{"compound": "YLiPCl", "space_group": "R3m", "method": "PBE+D3(BJ)", "ρ [g/cc]": 3.172, "mean NN distance [Å]": 2.643, "lattice parameter a [Å]": 3.945, "c-axis lattice parameter [Å]": 18.91, "mean distance between the yttrium site and the 6 closest atoms [Å]": 2.773}
{"compound": "Mn6Zn2CSe", "space_group": "P4/mmm", "method": "MACE-MPA-0 (machine-learned potential)", "remark": "without LO-TO splitting", "highest Γ-point phonon frequency [cm-1]": 786}
{"compound": "AlGaCu₂Te₄", "space_group": "I-4", "method": "GGA-PBE", "theoretical direct band gap [eV]": 0.541, "experiment": "AlGaCu2Te4 (alloy, I-42d): band gap = 1.65 eV (film, optical absorption)"}
{"compound": "VTiO₄", "space_group": "I-4m2", "system": "+1% uniaxial deformation along [001]", "method": "PBE+U", "net magnetization [Bohr magnetons per atom]": 0.17}
{"compound": "ScInN2", "space_group": "R-3m", "system": "-1.6% biaxial strain in the (0001) plane", "method": "GGA-PBEsol", "(0001) out-of-plane strain [%]": 0.916}
{"compound": "MgCa", "space_group": "Imma", "method": "GGA-PBE", "volume [Å³/atom]": 31.9}
{"compound": "Ni₄PtFeMn₂", "space_group": "Pmm2", "method": "DFT-LDA", "N(E) within ~0.2 eV of EF [states/eV per atom]": 1.272, "spin polarisation of the electronic states near the Fermi level [%]": 23.99, "maximum atom-resolved spin moment [Bohr magnetons]": 3.033}
{"compound": "Ti₂SiO₆", "space_group": "C2", "system": "under uniaxial strain of -3% in the [001] direction, other dimensions fixed", "method": "r2SCAN meta-GGA", "remark": "doubtful", "electron band mass [m_e]": 1.83}
{"compound": "MgCNi₃", "space_group": "Pm-3m", "method": "TPSS", "N(E) within ~0.2 eV of EF [states/eV per atom]": 0.866}
{"compound": "ZrO2", "space_group": "Pca21", "system": "+3% biaxial strain in the (100) plane, other dimensions held", "method": "HSE06@PBE", "theoretical direct band gap [eV]": 5.843, "experiment": "unstrained ZrO2 (monoclinic, P21/c): smallest direct gap = 5.3 eV (electron energy loss spectroscopy)"}
{"compound": "PbCdSSe", "space_group": "P63mc", "system": "-0.75% uniaxial strain along [0001]", "method": "PET-OMat-S (machine-learned potential)", "volume [Å³/atom]": 29.7}
{"compound": "SnS2", "space_group": "Fd-3m", "system": "+2% uniaxial strain along [110], other dimensions held", "method": "r2SCAN meta-GGA", "remark": "without LO-TO splitting", "highest Γ-point phonon frequency [cm-1]": 318, "experiment": "unstrained SnS2 (P-3m1): highest zone-centre phonon = 339 cm⁻¹ (single crystal, room-temperature far-infrared reflectivity)"}
{"compound": "GeBi3SbS7", "space_group": "P3m1", "system": "-3% biaxial strain in the (0001) plane", "method": "HSE06@PBE", "theoretical direct band gap [eV]": 1.022}
{"compound": "InB2N3", "space_group": "P-6m2", "method": "SevenNet-0 (machine-learned potential)", "remark": "doubtful: it includes the strain energy of another functional's geometry", "formation energy per atom [eV per atom]": 0.13}
{"compound": "α-quartz silica", "system": "+2.4% (0001) biaxial strain", "method": "GGA-PBEsol", "volume [Å³/atom]": 13.5, "experiment": "unstrained SiO2 (P3221): volume = 12.56 Å³/atom (diffraction)"}
{"compound": "Ti₂SnBa₃O₉", "space_group": "P4/mmm", "system": "-1.6% uniaxial deformation along [001]", "method": "rigid-ion Morse (force field)", "ΔE vs. the undeformed cell [meV per atom]": 1.852, "uniaxial normal stress (compression negative) [GPa]": -2.849}
{"compound": "wurtzite copper(I) iodide", "space_group": "P6₃mc", "method": "PET-OMAD-S (machine-learned potential)", "softest optical mode frequency at q = 0 (negative if unstable) [cm-1]": 38.85}
{"compound": "SnGeSTe", "space_group": "Cm", "method": "GGA-PBE", "minimum first-shell coordination distance d_min of S [Å]": 2.545, "distance from sulfur to the furthest atom in its first coordination sphere [Å]": 2.754}
{"compound": "α-potassium borohydride", "space_group": "F-43m", "system": "-2% uniaxial deformation along [110]", "method": "r2SCAN meta-GGA", "volume [Å³/atom]": 11.9, "experiment": "unstrained KBH4 (P42/nmc): volume = 12.01 Å³/atom (diffraction)"}
{"compound": "HZO", "space_group": "Pc", "system": "pressure: 10 GPa", "method": "GGA-PBE", "hole effective mass (harmonic mean over directions) [m_e]": 1.622}
{"compound": "Al2PAs", "space_group": "Pm", "system": "+0.8% uniaxial strain along [010]", "method": "r2SCAN meta-GGA", "theoretical direct band gap [eV]": 1.710}
{"compound": "SnGe₆Si", "space_group": "Cm", "method": "GGA-PBEsol", "lattice parameter a [Å]": 15.10, "b-axis lattice constant [Å]": 4.062, "c-axis lattice parameter [Å]": 7.033, "ρ [g/cc]": 5.060, "mean NN distance [Å]": 2.459, "lattice angle β of the conventional cell [degrees]": 117.5}
{"compound": "palladium", "system": "-2% (001) biaxial strain", "method": "DFT-LDA", "N(E) within ~0.2 eV of EF [states/eV per atom]": 2.070, "average Fermi velocity [10⁵ m/s]": 3.057}
{"compound": "gallium phosphide", "method": "HSE06@PBE", "theoretical bandgap [eV]": 2.30, "experiment": "band gap = 2.26 eV (approximate)"}